First-principles data

Ag1 Al1 Mg3 Pt1 Y3 (No. 174) by DFT (r2SCAN) => cell length a 7.887 Å, unit cell dimension c 3.817 Å, density 5.407 g/cc, ⟨dNN⟩ 2.858 Å, mean nearest-neighbour (NN) distance of platinum for a coordination number of 9 2.956 Å
Bi2Te3-type indium sesquitelluride, iodine replacing tellurium (6-fold site), 1 in 21 by r2SCAN+D3(BJ) (remark: doubtful: the cells may differ in a second way, such as a distortion that only some of them made, so their differences needn't come from the stated change) => cell length a 4.306 Å, unit cell dimension c 30.74 Å, change in average atomic volume 6.681 %
inverse Heusler Fe2CoGe, nickel replacing iron (next to 4 Co and 4 Fe), 1 in 16 by DFT (r2SCAN) => cell length a 5.687 Å, average distance from the impurity site to the 8 nearest atoms 2.448 Å, change in average atomic volume -0.096 %
MgS (magnesium monosulfide) (No. 59) by DFT (r2SCAN) => cell length a 4.043 Å, b 12.43 Å, unit cell dimension c 5.824 Å
intermetallic Ti9NbZn2 (No. 123) by DFT (r2SCAN) => cell length a 4.025 Å, unit cell dimension c 12.28 Å
UFe2B6 (Immm) by DFT-PBEsol => cell length a 3.094 Å, b 6.026 Å, unit cell dimension c 8.162 Å [lab value: a = 3.137, b = 6.181, c = 8.225 Å (single crystal, single-crystal X-ray diffraction, on the paper's own axes)]
Fe3Al (triiron aluminide) (No. 225), gallium replacing iron (next to 8 Fe), 8.33% Ga by DFT (r2SCAN) => cell length a 5.810 Å, average distance from the impurity site to the 8 nearest atoms 2.512 Å, change in average atomic volume 1.132 %
sodium lanthanum hafnium oxide (NaLaHf2O6) (No. 44), antimony replacing hafnium, 1 in 8 by DFT (r2SCAN) => cell length a 5.776 Å, b 8.063 Å, unit cell dimension c 5.730 Å, average distance from the impurity site to the 6 nearest atoms 2.117 Å, change in average atomic volume 0.546 %
Ta5Al3 (Cmmm), Ti substituting for Ta (site 1 of 3), 1 in 20 by DFT (r2SCAN) => cell length a 8.549 Å, b 8.664 Å, unit cell dimension c 3.666 Å, average distance from the impurity site to the 12 nearest atoms 2.902 Å, change in average atomic volume -0.242 %
CaYPTe (R3m) by hybrid DFT (HSE06) => cell length a 4.207 Å, unit cell dimension c 21.34 Å, density 4.380 g/cc, ⟨dNN⟩ 2.924 Å, mean nearest-neighbour (NN) distance of tellurium for a coordination number of 6 3.158 Å
Sc2VRh5B2 (P4/mbm) by DFT (r2SCAN) => cell length a 9.334 Å, unit cell dimension c 3.042 Å [lab value: a = 9.278, c = 3.095 Å (298 K)]
zirconium tantalum tungsten carbide (Zr2TaWC4) (No. 10), molybdenum replacing tantalum, 1 in 4 by DFT (r2SCAN) => cell length a 5.543 Å, b 3.202 Å, unit cell dimension c 5.577 Å, average distance from the impurity site to the 6 nearest atoms 2.238 Å, change in average atomic volume -0.418 %
zirconium iron boride (ZrFe3B2) (No. 191), copper replacing iron, 1 in 18 by DFT (r2SCAN) => cell length a 4.876 Å, unit cell dimension c 3.098 Å, average distance from the impurity site to the 4 nearest atoms 2.126 Å, change in average atomic volume -0.792 %
bcc elemental iron, aluminum on a lattice site, 1 in 32 by DFT-PBEsol => cell length a 2.792 Å, average distance from the impurity site to the 8 nearest atoms 2.462 Å, change in average atomic volume 0.559 %
intermetallic LaPd8Cu4 (No. 12) by DFT (r2SCAN) => cell length a 10.21 Å, b 8.906 Å, unit cell dimension c 4.988 Å
intermetallic PtAg3 (No. 221), copper replacing silver, 1 in 24 by DFT (r2SCAN) => cell length a 4.039 Å, average distance from the impurity site to the 12 nearest atoms 2.814 Å, change in average atomic volume -0.921 %
RhTe6Br3 (R-3c), Se substituting for Te, 4.17% Se by r2SCAN+D3(BJ) => cell length a 14.76 Å, unit cell dimension c 9.785 Å, average distance from the impurity site to the 4 nearest atoms 2.737 Å, change in average atomic volume -0.631 %
Ba1 O8 S2 V1 (No. 148), chromium replacing vanadium, 1 in 4 by DFT (r2SCAN) => cell length a 4.923 Å, unit cell dimension c 22.17 Å, average distance from the impurity site to the 6 nearest atoms 2.161 Å, change in average atomic volume 0.370 %
hafnium cobalt germanide (Hf4Co7Ge6) (No. 229), iron replacing germanium, 1 in 12 by DFT (r2SCAN) (remark: doubtful) => cell length a 7.792 Å, average distance from the impurity site to the 5 nearest atoms 2.522 Å, change in average atomic volume 0.480 %
intermetallic SrZrCu10 (No. 47) by DFT (r2SCAN) => cell length a 4.012 Å, b 5.032 Å, unit cell dimension c 8.695 Å
Li3LaNb4O12 (Im-3), Bi substituting for Nb, 1 in 8 by DFT (r2SCAN) => cell length a 7.763 Å, average distance from the impurity site to the 6 nearest atoms 2.270 Å, change in average atomic volume 3.345 %
cesium titanium sulfide (Cs4Ti3S14) (No. 15), scandium replacing titanium (8-fold site), 1 in 6 by DFT (r2SCAN) => cell length a 21.74 Å, b 8.538 Å, unit cell dimension c 14.10 Å, average distance from the impurity site to the 8 nearest atoms 2.639 Å, change in average atomic volume 0.792 %
Mn3Co4Pt (P-4m2), Ir substituting for Co (site 2 of 3), 1 in 16 by DFT-PBEsol (remark: doubtful) => cell length a 3.588 Å, unit cell dimension c 7.117 Å, average distance from the impurity site to the 12 nearest atoms 2.521 Å, change in average atomic volume 1.181 %
YbOBr (ytterbium oxide bromide) (No. 129) by r2SCAN+D3(BJ) => cell length a 3.731 Å, density 7.633 g/cc [lab value: a = 3.78, c = 8.362 Å, density = 7.504 g/cm³]
CoIrSi4 (P4/mmm), Pt substituting for Ir, 1 in 4 by DFT (r2SCAN) => cell length a 3.809 Å, unit cell dimension c 5.734 Å, average distance from the impurity site to the 8 nearest atoms 2.489 Å, change in average atomic volume 0.518 %
Ca2 Fe1 O6 Sb1 (No. 14) by hybrid DFT (HSE06) (remark: not the ground state) => cell length a 5.423 Å, b 5.547 Å, unit cell dimension c 9.431 Å
intermetallic SrPd3Au2 (No. 191), barium replacing strontium, 1 in 6 by DFT (r2SCAN) => cell length a 5.551 Å, unit cell dimension c 4.454 Å, average distance from the impurity site to the 18 nearest atoms 3.463 Å, change in average atomic volume 0.759 %
KSnF3 (R-3), O substituting for F, 8.33% O by hybrid DFT (HSE06) => cell length a 6.479 Å, unit cell dimension c 15.67 Å, ⟨dNN⟩ at the dopant site 2.044 Å, change in average atomic volume -3.883 %
ordered Ga0.625Al0.375As (No. 115), zinc replacing gallium (site 2 of 2), 1 in 20 by DFT (r2SCAN) => cell length a 8.015 Å, unit cell dimension c 5.675 Å, average distance from the impurity site to the 4 nearest atoms 2.440 Å, change in average atomic volume -0.080 %
Lu2Si2O7 (C2/m) by hybrid DFT (HSE06) => cell length a 6.763 Å, b 8.872 Å, unit cell dimension c 4.732 Å, ∠(a, c) of the conventional cell 102.1 ° [lab value: a = 6.762, b = 8.835, c = 4.711 Å (293 K, X-ray diffraction, on the paper's own axes)]
Li3N (trilithium nitride) (No. 191), carbon replacing nitrogen, 1 in 8 by DFT (r2SCAN) => cell length a 3.653 Å, unit cell dimension c 3.868 Å, average distance from the impurity site to the 8 nearest atoms 2.114 Å, change in average atomic volume 2.715 %
intermetallic Fe3Pt (No. 223), nickel replacing platinum, 1 in 8 by DFT-PBEsol => cell length a 4.634 Å, average distance from the impurity site to the 12 nearest atoms 2.526 Å, change in average atomic volume -1.386 %